Computed values

Within GW (G₀W₀@PBE), WMoSe4 (P-6m2) is found to have a computed E_gap of 1.21 eV. As measured, Mo0.5W0.5Se2 (monolayer, P63/mmc) has an optical gap of 1.57 eV (monolayer, 300 K, photoluminescence).
Within rSCAN, rock-salt aluminium nitride is found to have a G_H of 241.0 GPa, a Hill Young's modulus E_H of 561.7 GPa, an elastic tensor component C11 of 474.6 GPa, an elastic tensor component C12 of 182.4 GPa and an elastic tensor component C44 of 337.1 GPa. As measured, AlN (P63mc) has a shear modulus of 127 GPa (ceramic). As measured, AlN (hexagonal, P63mc) has a Young's modulus of 310 GPa.